Computed values

crystal & space group & system & measured & functional & DOS within ~0.4 eV of E_F [states/eV per atom] & largest local magnetic moment (spin contribution) [μB] \\
\hline
L11 PtCo & R3̄m, #166 & ferromagnetic (101̄1) planes stacked antiferromagnetically & PtCo (P4/mmm): ordered moment 1.7 μB (powder, for Co, neutron diffraction) & PBE & 1.616 & 1.599 \\